Calculated properties

1. Al2YN3 (space group P-3m1, trigonal): PBEsol volume 10.3 Å³/atom
2. BST50 (space group Pmma, orthorhombic), SL with (m, n) = (2, 2): SevenNet-l3i5 (machine-learned potential) volume 12.7 Å³/atom
3. Zr2TiHfN4 (space group P-6m2, hexagonal), SL with (m, n) = (1, 1): PET-OMAD-S (machine-learned potential) volume 11.0 Å³/atom
4. Zr2SrBaO6 (space group P4/mmm, tetragonal): PBE volume 14.9 Å³/atom
5. ReW3 (space group P2/m, monoclinic): PBEsol volume 15.4 Å³/atom
6. Cd3STeSe (space group Pmm2, orthorhombic), SL with (m, n) = (1, 1): Stillinger-Weber (force field) volume 28.6 Å³/atom
7. ordered Sc0.5Al0.5N (space group I41/amd, tetragonal): PBEsol volume 9.9 Å³/atom
8. bismuth scandate (space group R3c, rhombohedral): AM05 volume 13.6 Å³/atom; vs experiment: BiScO3 (C2): volume = 13.73 Å³/atom (diffraction)
9. Zn4P2IBr (space group P3m1, trigonal), SL with (m, n) = (1, 1): PET-OMat-S+D3(BJ) (machine-learned potential) volume 24.3 Å³/atom
10. Co2Ni2GeSi3 (space group Pm): LDA volume 11.6 Å³/atom
11. Cd4SSe2Te (space group Pmmm, orthorhombic): PBEsol volume 22.9 Å³/atom
12. Nb6GaSb (space group P-4m2), 2 + 2 superlattice: PET-OMAD-S (machine-learned potential) volume 17.4 Å³/atom
13. 2H-copper gallium oxide: PBEsol volume 10.9 Å³/atom; vs experiment: CuGaO2 (R-3m): volume = 11.32 Å³/atom (diffraction)
14. titanium aluminide (space group P4/mmm, tetragonal), SL with (m, n) = (3, 3): PET-OMAD-S (machine-learned potential) volume 16.3 Å³/atom
15. tetragonal silver indium selenide: r2SCAN volume 28.1 Å³/atom; vs experiment: volume = 27.00 Å³/atom (diffraction)
16. ferroelectric lithium niobate (space group R3c, rhombohedral): MACE-MPA-0 (machine-learned potential) volume 11.2 Å³/atom; vs experiment: volume = 10.61 Å³/atom (293 K, diffraction)